Computed values

Formula, Space group, Case, Functional, Remark, Average volume per atom [Å³ per atom], expt.
ordered PbSe0.5Te0.5, #31, -, rev-vdW-DF2, -, 32.1, -
Mg4PbSSe4, #160, -, DFT (r2SCAN), -, 21.5, -
CuInSn2O6, R3, -, DFT (r2SCAN), -, 12.4, -
CoFeNi6, #63, under biaxial strain of +0.5% in the (010) plane, MACE-MPA-0 (machine-learned potential), -, 11.1, -
GaMgNiO4, #74, -, DFT-PBEsol, -, 9.8, -
BrOTi, #59, -, DFT (LDA), -, 16.9, volume 18.77 Å³/atom (diffraction)
LiSmPd2P2, P-3m1, +1.2% uniaxial strain along [1-100], CHGNet 0.3.0 (machine-learned potential), -, 16.8, -
cubic CdF3Rb, #221, -, DFT-PBEsol, -, 17.3, -
CoIrNb2, #166, -, hybrid DFT (HSE06), doubtful: the cell isn't fully relaxed, 15.7, -
CaCu2Sn2, #139, -, SevenNet-0 (machine-learned potential), -, 21.7, -
Ag3Ti, #129, -, PET-MAD-S 1.6 (machine-learned potential), -, 17.3, -
rhombohedral graphite (C), -, -0.75% [11-20] uniaxial strain, rev-vdW-DF2, -, 8.7, unstrained C (R-3m): volume 8.74 Å³/atom (diffraction)
C2H8CaN2O4Te2, P21/c, at 8 GPa, rVV10, -, 10.7, -
Cu3NiV12, #139, -, MACE-MPA-0 (machine-learned potential), -, 13.0, -
Ba3Nb2O9Ti, #164, under an applied pressure of 20 GPa, DFT (r2SCAN), -, 12.3, -
NbO12Rb4Ta3, #229, -, DFT-PBEsol, -, 13.0, -
CuMgSTe, #123, under an applied pressure of 1.5 GPa, AM05, -, 19.3, -
Ir3Sc4, #166, -0.5% [11-20] uniaxial strain, PET-OMat-S (machine-learned potential), -, 18.9, -
AlCsS2, #15, -, DFT-PBEsol, -, 30.0, -
Hg2SbZr, #119, under biaxial strain of -0.8% in the (001) plane, DFT-PBEsol, -, 21.5, -
Zn2SiO4-V, Imma, -2.4% biaxial strain in the (100) plane, rigid-ion Morse (force field), -, 9.3, unstrained Zn2SiO4 (Imma): volume 9.90 Å³/atom (diffraction)
Ag2MgSeSnTe3, #38, ordered Cm structure with 42% unlike-atom pairs, DFT (r2SCAN), -, 31.9, -
Cu6HfMg3Ti2, #65, -, DFT (r2SCAN), -, 15.3, -
C16H15, #2, under an applied pressure of 2 GPa, r2SCAN+D3(BJ), -, 7.7, -
As3BIn3N, #160, -, DFT (r2SCAN), -, 23.0, -
MoP2, #36, under an applied pressure of 12 GPa, DFT-PBEsol, -, 13.6, -
Ga2Pt2ScSr, #164, -, DFT-PBEsol, -, 20.2, -
TeP2, P-3m1, at 1 GPa, r2SCAN+D3(BJ), -, 20.5, -
FeGa2Ti2, #127, under biaxial strain of +3% in the (001) plane, PET-OMat-S (machine-learned potential), -, 15.6, -
AlMo, #12, -, hybrid DFT (HSE06), -, 15.1, -
Ca6SSe3Te2, #12, -, hybrid DFT (HSE06), -, 27.8, -
AgGaS2, #156, +1.5% [11-20] uniaxial strain, hybrid DFT (HSE06), -, 19.1, unstrained AgGaS2 (I-42d): volume 21.15 Å³/atom (diffraction)